- TiNbP2 (P-3m1): r2SCAN meta-GGA V/N 16.0 A^3/atom
- LaYRh4Ge4 (P4/mmm): r2SCAN meta-GGA V/N 18.1 A^3/atom
- HfGa2 (Imma): r2SCAN meta-GGA V/N 17.0 A^3/atom; vs expt.: HfGa2 (I41/amd): volume = 17.36 Å³/atom (diffraction)
- V2MoAu (P4/mmm): r2SCAN meta-GGA V/N 15.0 A^3/atom
- TiPd5Au6 (Cmmm): r2SCAN meta-GGA V/N 16.1 A^3/atom
- Zr6Zn5Al (Immm): r2SCAN meta-GGA V/N 18.5 A^3/atom
- C4H9Li2MoNO9 (C2/m): r²SCAN+U+rVV10 V/N 8.9 A^3/atom
- Fe4Pd5Pt4 (I4/m): r2SCAN meta-GGA V/N 14.4 A^3/atom
- La2Ni3PdAs4 (P-4m2): r2SCAN meta-GGA V/N 17.7 A^3/atom
- Mg2PtAu4 (I4/mmm): r2SCAN meta-GGA V/N 18.2 A^3/atom
- SrIn6Sn4 (P-6m2): r2SCAN meta-GGA V/N 29.1 A^3/atom
- La15Y4Mg (P4/mmm): r2SCAN meta-GGA V/N 37.1 A^3/atom
- La2NiGe3 (P6/mmm): r2SCAN meta-GGA V/N 22.2 A^3/atom
- Pa2NiC2 (I4/mmm): r2SCAN meta-GGA V/N 15.3 A^3/atom
- Cs3Na2PuCl9 (P-3m1): r²SCAN+rVV10 V/N 30.8 A^3/atom
- Zn2PtO4 (Imma): r2SCAN meta-GGA V/N 11.2 A^3/atom
- Zr2CuGe4 (Cmcm): r2SCAN meta-GGA V/N 17.2 A^3/atom
- CsTaWO6 (Imma): r2SCAN meta-GGA V/N 15.6 A^3/atom
- Rb3PbNp2O9 (P-3m1): r2SCAN meta-GGA V/N 16.1 A^3/atom
- Cu3ZnF8 (P1): r2SCAN meta-GGA V/N 12.3 A^3/atom
- Fe6CoPt5 (Immm): r2SCAN meta-GGA V/N 13.6 A^3/atom
- N (R-3c): r²SCAN+rVV10 V/N 20.2 A^3/atom
- HfZrC (C2/m): r2SCAN meta-GGA V/N 16.8 A^3/atom
- In5Br4Cl (R-3m): r²SCAN+rVV10 V/N 34.3 A^3/atom